Calculated properties

In the lab, PbTiO3 (P4mm) shows a volume of 12.63 Å³/atom (diffraction). lead titanate (PbTiO₃) in R3̄c, No. 167 was studied in r2SCAN meta-GGA, where its average volume per atom equals 12.2 A^3/atom.
Within DFT (PBEsol), AgRuNi2C in P4/mmm (remark: without LO-TO splitting) is found to have a highest-frequency Γ mode without LO–TO splitting of 520 cm⁻¹.
FrKNaAuTe2 in P3m1 (on the lattice of FrKAgAuTe2) was studied in HSE06 hybrid DFT, where its calculated smallest direct gap equals 0.226 eV.
Al1 Bi1 In5 P5 in P3m1, No. 156 was studied in GFN1-xTB (tight binding), where its average volume per atom equals 27.6 A^3/atom.
Within r2SCAN meta-GGA, Ba2 Na1 O6 Pt1 in P4/mmm, No. 123 is found to have a density of states within about 0.2 eV of the Fermi energy of 1.189 states/eV per atom.
Within DFT (PBEsol), Ge1 La1 Ru2 in Cmcm, No. 63 is found to have a formation energy per atom of -0.42 eV per atom.
zinc metagermanate ilmenite ([11̄00]–[0001] shear strain: +4.5%) was studied in HSE06 hybrid DFT, where its conduction-band effective mass equals 0.27 m_0.
Mg1 Pb3 Se2 Te2 in Cmmm, No. 65 was studied in optB88-vdW (remark: doubtful: it includes the strain energy of another functional's geometry), where its formation energy per atom equals -0.65 eV per atom.
Within PBE+U, Fe2GaAsO6 in R3 is found to have a highest spin magnetic moment among all atomic sites of 4.250 μ_B.
C₈H₆I₄ in P1̄, No. 2 was studied in HSE06+D3(BJ) (remark: doubtful), where its conduction-band effective mass equals 5.70 m_0.
As2 In3 P1 in Immm, No. 71 was studied in rVV10, where its average volume per atom equals 23.7 A^3/atom.
Within optB88-vdW, Si4 Ta1 Ti2 Zr1 in Pmmm, No. 47 (remark: doubtful: it includes the strain energy of another functional's geometry) is found to have a formation energy per atom of -0.35 eV per atom.
C₆H₁₁NSe₅ in P1, No. 1 (at 6 gigapascals) was studied in rVV10, where its mh* (harmonic average over directions) equals 1.516 m_0.
As measured, Li2AgIn (F-43m) has a = 6.572 Å (diffraction). Within DFT (PBEsol), Li2AgIn in F-43m is found to have a crystal density of 5.768 g/cm^3, a mean distance to the closest neighbouring atom of 2.807 angstrom, an a-axis length of 6.483 angstrom and an average distance from the Ag site to its 8 nearest neighbors of 2.807 angstrom.
C₂H₂N₆O₄ in P2₁/c, No. 14 (at 6 gigapascals) was studied in rVV10 (remark: without LO-TO splitting), where its highest-frequency Γ mode without LO–TO splitting equals 3136 cm⁻¹.
Cs3 F6 Sb1 in R3, No. 146 was studied in MS-PBEl (remark: doubtful: it includes the strain energy of another functional's geometry), where its formation energy per atom equals -2.51 eV per atom.
Within rVV10, Lu2SeO5 in Aem2 (on the lattice of Bi2SeO5) is found to have a calculated E_gap of 3.43 eV.
Al4 Ni1 Ru2 in R3̄m, No. 166 was studied in LAK, where its density of states within about 0.2 eV of the Fermi energy equals 0.335 states/eV per atom.
Ti4InSnC2 in P-6m2 was studied in DFT-LDA (remark: doubtful: it includes the strain energy of another functional's geometry), where its formation energy per atom equals -0.82 eV per atom.
Bi2 P2 Sc1 Ti3 in P3m1, No. 156 was studied in HSE12s, where its calculated E_gap equals 0.00 eV.
Within HSE06 hybrid DFT, Hg1 Mg1 Te2 in Pmn2₁, No. 31 is found to have a longest Hg–neighbour distance in the first coordination sphere of 2.852 angstrom.
Si4 Ti1 W1 Zr2 in Pm, No. 6 (biaxially strained by +2.25% in the (001) plane, cell otherwise fixed) was studied in SCAN, where its density of states within about 0.2 eV of the Fermi energy equals 0.527 states/eV per atom.
C1 Li1 Ru3 in Pm3̄m, No. 221 was studied in PBEsol+DMFT, where its largest lasting magnetic moment of any d shell in the paramagnetic regime equals 0.308 μ_B, its max. instantaneous d moment equals 1.587 μ_B and its quasiparticle mass enhancement factor m*/mb equals 1.434.
Within sX-LDA, Cs2NpI6 in Fm-3m is found to have a conduction-band effective mass of 1.94 m_0.